Calculated properties

- K2MoO4 in Fd-3m: r2SCAN+U+rVV10 volume per atom 17.1 Å³/atom [lab value: K2MoO4 (C2/m): volume = 18.21 Å³/atom (diffraction)]
- Ta2VTe2 in I4/mmm: r2SCAN+rVV10 volume per atom 21.4 Å³/atom
- KLiMgTe2 in P21/c: r²SCAN volume per atom 31.6 Å³/atom
- Li4MgN2 in P63mc: r²SCAN volume per atom 9.2 Å³/atom